magnesium zinc oxide (MgZn4O5) (space group I-4m2) by DFT (LDA) (remark: doubtful: it includes the strain energy of another functional's geometry) => ΔHf -2.0 eV per atom
HfMoN2 (space group P-6m2) by DFT-PBE => ΔHf -0.9 eV per atom
GeBi3SbSe7 (space group P3m1) by rev-vdW-DF2 => ΔHf -0.4 eV per atom
sodium magnesium antimonide (NaMgSb) (space group P4/nmm) by WC => ΔHf -0.5 eV per atom
zirconium nitride (ZrN) (space group P63/mmc) by DFT-PBE (remark: doubtful) => ΔHf -1.7 eV per atom [experiment: ZrN (B1, Fm-3m): formation enthalpy -368.4 kJ/mol]
indium gallium aluminum arsenide (InGaAlAs3) (space group P3m1) by MACE-MPA-0 (machine-learned potential) => ΔHf -0.3 eV per atom
Ga3PAsSb (space group P3m1) by DFT-PBEsol => ΔHf -0.2 eV per atom
tungsten arsenide (WAs) (space group P63mc) by PET-MAD-S 1.6 (machine-learned potential) => ΔHf 0.5 eV per atom
InGa2SbBi2 (space group P3m1) by vdW-DF-cx => ΔHf 0.0 eV per atom
potassium thallium iodide (KTlI2) (space group P-3m1) by PET-MAD-S 1.6 (machine-learned potential) => ΔHf -1.3 eV per atom
Pt3PdGeSi3 (space group Pm) by DFT-PBEsol => ΔHf -0.7 eV per atom
rock-salt GeS (space group Fm-3m) by WC => ΔHf -0.4 eV per atom [experiment: GeS (Pnma): formation enthalpy -69 kJ/mol (298 K)]
TaSiC2 (space group Pmm2) by DFT-PBEsol (remark: doubtful: it includes the strain energy of another functional's geometry) => ΔHf 0.4 eV per atom
FeBi intermetallic (space group Cmcm) by DFT-PBEsol (remark: not the ground state) => ΔHf 0.5 eV per atom
Nb3Ga2 intermetallic (space group P4/mbm) by PET-MAD-S 1.6 (machine-learned potential) => ΔHf -0.5 eV per atom
TaWS2Se2 (space group P-6m2) by rev-vdW-DF2 => ΔHf -0.9 eV per atom
Cd3Zn2S3Se2 (space group R3m) by revTPSS (remark: doubtful: it includes the strain energy of another functional's geometry) => ΔHf -0.6 eV per atom
lithium indium tin oxide (LiInSn2O6) (space group Pmm2) by MACE-MPA-0+D3(BJ) (machine-learned potential) => ΔHf -1.7 eV per atom
CuInSn2 intermetallic (space group P-6m2) by r2SCAN+rVV10 (remark: doubtful: it includes the strain energy of another functional's geometry) => ΔHf 0.1 eV per atom
PbMo3C2Ge2 (space group Cmm2) by DFT-r2SCAN => ΔHf 0.7 eV per atom
beta-Si3N4 (space group P63/m), initial symmetry P63/m by DFT-PBEsol => ΔHf -1.2 eV per atom [experiment: formation enthalpy -828 kJ/mol (powder, 298.15 K, fluorine combustion calorimetry)]
AlP2N3 (space group P-6m2) by PBE+D3 (remark: doubtful: it includes the strain energy of another functional's geometry) => ΔHf 0.1 eV per atom
Ge4Sn (space group C2/m) by PET-OMAD-S (machine-learned potential) => ΔHf 0.0 eV per atom
scandium tantalum sulfide (ScTaS2) (space group P-3m1) by DFT-PBE => ΔHf -1.3 eV per atom
copper gallium tungsten oxide (CuGaW2O8) (space group P2) by DFT-PBE => ΔHf -1.9 eV per atom
AsB3O6 (space group C2) by DFT (LDA) => ΔHf -2.3 eV per atom
CuAu-I ordered InGaAs2 (space group P-4m2) by DFT-PBE => ΔHf -0.3 eV per atom
ScCuOS (space group Pmm2) by DFT-PBE => ΔHf -1.7 eV per atom
cobalt platinum nickel silicide (CoPtNi2Si4) (space group P21/m) by SevenNet-0 (machine-learned potential) => ΔHf -0.6 eV per atom
KScMg2F8 (space group Cm) by DFT-PBE => ΔHf -3.4 eV per atom
PtNiAl3 intermetallic (space group P3m1) by MACE-MPA-0 (machine-learned potential) => ΔHf -0.8 eV per atom
HfVO4 (space group R-3m) by DFT-PBEsol => ΔHf -2.8 eV per atom